In experiments on unstrained MnNiO3 (R-3), the ordered moment is 2.2 μB (for Mn, neutron diffraction). ilmenite-type MnNiO3 [R-3] (-1.6% biaxial strain in the (11-20) plane) was studied in DFT (PBEsol), where its highest spin magnetic moment among all atomic sites equals 2.415 μB, its strain energy equals 5.841 meV atom⁻¹ and its mean in-plane normal stress in the tension-positive convention equals -6.254 GPa.
K$_6$RhCrF$_{12}$ [R-3m, No. 166] was studied in rSCAN, where its highest spin magnetic moment among all atomic sites equals 2.746 μB.
A nanosheet of Fe$_2$SeTe was studied in HSEsol, where its highest spin magnetic moment among all atomic sites equals 3.025 μB.
Within PBE+U, Li$_2$CoMn$_3$O$_8$ [R3m, No. 160] is found to have a highest spin magnetic moment among all atomic sites of 2.848 μB.
Within r2SCAN meta-GGA, Bi$_4$CoAl$_7$O$_{18}$ [P2, No. 3] is found to have a highest spin magnetic moment among all atomic sites of 0.000 μB.
MnPtTe$_2$ [Pmma, No. 51] (+1% uniaxial strain parallel to [100]) was studied in HSE06 hybrid DFT, where its highest spin magnetic moment among all atomic sites equals 4.148 μB.
Within revTPSS, Bi2FeAlO6 [R3] (+1.6% biaxial strain in the (11-20) plane) is found to have a highest spin magnetic moment among all atomic sites of 3.986 μB.
Li$_2$Fe$_3$TeO$_8$ [P6$_3$mc, No. 186] was studied in r2SCAN meta-GGA, where its highest spin magnetic moment among all atomic sites equals 4.032 μB.
ilmenite-type MnSnO$_3$ (biaxial ε$_∥$ = +3%, (0001) plane) was studied in DFT-LDA, where its highest spin magnetic moment among all atomic sites equals 4.722 μB.
When unstrained BaMoP2O8 (monoclinic yavapaiite-type, C2/m) is measured, the ordered moment is 1.42 μB (for Mo, 1.5 K, neutron powder diffraction). yavapaiite-type BaMoP$_2$O$_8$ (+2% uniaxial strain parallel to [001]) was studied in HSE06 hybrid DFT, where its highest spin magnetic moment among all atomic sites equals 1.711 μB.
Within DFT (PBEsol), Cs$_4$CdNi$_3$F$_{12}$ [R-3m, No. 166] ((0001) biaxial strain, ε$_∥$ = +3.6%, ε$_⊥$ = 0) is found to have a highest spin magnetic moment among all atomic sites of 1.675 μB, a strain energy of 11.79 meV atom⁻¹ and a mean in-plane normal stress in the tension-positive convention of 3.368 GPa.
Within r2SCAN meta-GGA, BaCr$_2$P$_2$O$_{10}$ [Fddd, No. 70] is found to have a highest spin magnetic moment among all atomic sites of 2.420 μB.
Within DFT (PBE), Zr$_9$Re$_4$Ni [P6$_3$/mmc, No. 194] is found to have a highest spin magnetic moment among all atomic sites of 0.000 μB.
Sr$_3$MnGe$_2$O$_9$ [C2/c, No. 15] was studied in PBE+U, where its highest spin magnetic moment among all atomic sites equals 2.980 μB.
Within r2SCAN meta-GGA, Na$_2$Ni$_3$VO$_8$ [Pc, No. 7] is found to have a highest spin magnetic moment among all atomic sites of 0.880 μB.
Within r2SCAN meta-GGA, Cd$_2$CrMnF$_{10}$ [P2$_1$/c, No. 14] is found to have a highest spin magnetic moment among all atomic sites of 3.750 μB.
Within DFT (PBEsol), a sheet of NiF2 is found to have a highest spin magnetic moment among all atomic sites of 1.677 μB.
PbFeCO$_4$ [Cmce, No. 64] was studied in r2SCAN meta-GGA, where its highest spin magnetic moment among all atomic sites equals 3.650 μB.
K$_3$V$_3$C$_2$O$_{12}$ [P31m, No. 157] was studied in r2SCAN meta-GGA, where its highest spin magnetic moment among all atomic sites equals 0.780 μB.
FeMnO2 [C2/m] was studied in revPBE, where its highest spin magnetic moment among all atomic sites equals 4.400 μB.
Sr$_2$GeReO$_6$ [P-3m1, No. 164] was studied in r2SCAN+rVV10 (remark: not the ground state), where its highest spin magnetic moment among all atomic sites equals 1.437 μB.
Within PBE+D3(BJ), hexagonal ReMo2NbS8 [P-6m2, #187] (+0.8% equibiaxial strain in (0001)) (remark: doubtful) is found to have a highest spin magnetic moment among all atomic sites of 0.396 μB.
Measurements on HFeO2 (α (goethite), Pnma) find an ordered moment of 4 μB (for Fe). Within r2SCAN+rVV10, goethite (HFeO2) [Pnma] (spins ferromagnetic) is found to have a highest spin magnetic moment among all atomic sites of 4.184 μB.
Experiment gives unstrained FePb2TaO6 (alloy, R3m) an ordered moment of 3.08 μB (for Fe, 10 K, neutron powder diffraction). Within r2SCAN meta-GGA, FePb$_2$TaO$_6$ [Fm-3m, No. 225] (cell parameters taken from ScPb$_2$TaO$_6$) is found to have a highest spin magnetic moment among all atomic sites of 4.153 μB.